DFT results

compound  space group  system  method  remark  result  measured
Zn4SeTe2S  Cm, monoclinic  +1.6% uniaxial strain along [001]  DSH  -  calculated smallest direct gap 2.054 eV  -
C3H12GaN  R3m, rhombohedral  at 2 GPa  PET-MAD-S 1.6+D3(BJ) (machine-learned potential)  -  volume 8.1 Å³ per atom  C3H12GaN (R3m) at ambient pressure: volume = 9.78 Å³/atom (150 K, diffraction)
La4AlSbSe2  P2/m, monoclinic  -  GGA-PBEsol  -  elastic Debye temperature 230.7 K  -
Sn4PbGe3Se2Te6  Pm, monoclinic  -  PET-OMAD-S (machine-learned potential)  -  volume 28.3 Å³ per atom  -
InAl7N2P6  Pmm2  -1.2% uniaxial strain along [010]  PET-OMAD-S (machine-learned potential)  -  energy relative to the unstrained cell 1.095 meV/atom; uniaxial stress, positive in tension -1.663 GPa  -
epsilon-Cu3Sn  Pmmn, orthorhombic  +3.6% shear strain between [100] and [010]  r²SCAN  -  density of states within about 0.2 eV of the Fermi level 0.257 states/eV per atom; energy relative to the unstrained cell 3.684 meV/atom; shear stress 2.258 GPa  -
C6H6N4O2  P-1  -3% biaxial strain in the (001) plane  r²SCAN+D3(BJ)  doubtful  electron effective mass 2.19 electron masses  -
Hf15Ru  Pm-3m  -  r²SCAN  -  calculated band gap 0.00 eV  -
Sr4Sb2S  I4/mmm, tetragonal  -  SevenNet-l3i5 (machine-learned potential)  without LO-TO splitting  highest zone-center phonon 306 cm⁻¹  -
MnZn3Te2Se2  Cmm2, orthorhombic  -  LDA  not the ground state  calculated band gap 0.79 eV  -
SbPTe3  C2/m, monoclinic  -  HSE06+D3(BJ)  doubtful  calculated band gap 0.22 eV  -
calcium silver telluride (CaAgTe2)  P4/mmm, tetragonal  -  SevenNet-l3i5 (machine-learned potential)  without LO-TO splitting  highest zone-center phonon 187 cm⁻¹  -